First-principles data

## Ti7HfB4N4 [No. 8]
r2SCAN results
atomic volume: 10.4 Å^3/atom

## Al4Ga4TeSe7 [No. 156], +1.5% (0001) biaxial strain
DD-r²SCANH results
calculated smallest valence-to-conduction band gap at the same k-point: 2.081 eV

## AlPtLaO6 [No. 149], -2% (10-10) biaxial strain
vdW-DF3-opt1 results
electronic density of states near the Fermi level (within about 0.2 eV): 0.865 states/eV per atom

## PdNiCo2Fe [No. 2], P-1 ordered phase, 60% dissimilar pairs
PET-OMat-S (machine-learned potential) results
total energy with respect to the P-1 configuration with 80% unlike-atom pairs: 10.37 meV/atom

## MgB12, sheet
r2SCAN results
work function: 5.75 eV

## FeB [No. 187]
r²SCAN+rVV10 results
atomic volume: 8.0 Å^3/atom
experiment: FeB (Pnma): volume 8.23 Å³/atom (300 K, diffraction)

## Al3Ag3Co2 [No. 123], external pressure of 2.5 GPa
PBEsol+DMFT results
maximum dynamically screened moment of a d shell in the paramagnetic state: 0.368 μ_B
largest equal-time local magnetic moment of any d shell: 1.372 μ_B
effective mass enhancement: 1.651

## δ-WN [No. 187], [0001], [1-100] shear strain component = +6.75%
rev-vdW-DF2 results
calculated bandgap energy: 0.00 eV

## VMoW2Te8 [No. 156]
LDA results
remark: doubtful: the smearing may have much effect on the result
magnetization M: 0.05 μB/atom

## Au3AgPt2Cr2 [No. 69]
MACE-MPA-0 (machine-learned potential) results
bulk modulus B_0: 152 GPa

## VWZr2S8 [No. 25]
PBEsol+DMFT results
calculated bandgap energy: 0.00 eV

## Mg2Cd3S3Se2 [Imm2]
r2SCAN results
formation energy: -1.10 eV/atom

## In3B5N5P3 [No. 156]
r²SCAN+D3(BJ) results
mass density: 4.807 g/cm3
⟨d_NN⟩: 1.944 angstrom
unit-cell edge length a: 2.873 angstrom
c lattice constant: 27.14 angstrom
average distance from the In site to its first coordination shell: 2.548 angstrom

## SnSe2 [No. 14]
HSE06+D3(BJ) results
calculated smallest valence-to-conduction band gap at the same k-point: 2.256 eV
experiment: SnSe2 (phase not stated): smallest direct gap 1.97 eV (single crystal, 77 K, allowed direct transitions, n-type, optical absorption)

## Zr2Ag2Mg3Sn [Fmmm]
r2SCAN results
electronic density of states near the Fermi level (within about 0.2 eV): 0.567 states/eV per atom

## C28H24N2O4S4 [P-1], at 1.5 GPa
r²SCAN+D3(BJ) results
softest optical mode frequency at q = 0 (negative if unstable): 54.76 cm-1

## monoclinic HfO2 [P21/c], -2.25% biaxial strain in the (001) plane
LDA results
electron band mass: 1.21 m0

## rock-salt YSe [Fm-3m], at 4.5 GPa
WC results
atomic volume: 22.0 Å^3/atom
experiment: YSe (Fm-3m) at ambient pressure: volume 23.76 Å³/atom (diffraction)

## Co4Ir2MoTi [No. 38]
r2SCAN results
atomic volume: 12.4 Å^3/atom

## IrLi2AgH6 [No. 164], +1% (0001) biaxial strain
HSEsol results
calculated bandgap energy: 3.00 eV

## Bi3SbSe2Te4 [No. 6]
HSE06+D3 results
calculated smallest valence-to-conduction band gap at the same k-point: 0.574 eV

## Cs2SiH6 [No. 225], ε_[001] = -2%, uniaxial
r2SCAN results
electron band mass: 0.44 m0

## CuIrS4 [No. 65]
vdW-DF results
atomic volume: 19.6 Å^3/atom

## CoTi2Si2 [No. 127]
HSE06 results
bulk modulus B_0: 188 GPa

## CdPb3SeTe3 [No. 8]
GFN1-xTB (tight binding) results
atomic volume: 28.7 Å^3/atom

## GaFeMnV [No. 93]
PBEsol results
atomic volume: 11.5 Å^3/atom

## NiMo2As [No. 11]
PBEsol results
formation energy: -0.12 eV/atom

## Hf3ZrS5Te3 [P3m1]
HSE06 results
remark: doubtful: it includes the strain energy of another functional's geometry
formation energy: -1.44 eV/atom

## YF3 [No. 194]
r2SCAN results
hole eff. mass (directional harmonic avg.): 2.344 m0

## Au2V [No. 63], +3.6% (010) biaxial strain
r2SCAN results
atomic volume: 17.5 Å^3/atom
experiment: unstrained Au2V (Cmcm): volume 15.93 Å³/atom (diffraction)

## Au7Ni [I4/mmm]
HSE06 results
calculated bandgap energy: 0.00 eV

## Mg3Zr2Hf [No. 139], -3% (110) biaxial strain
r2SCAN results
atomic volume: 21.2 Å^3/atom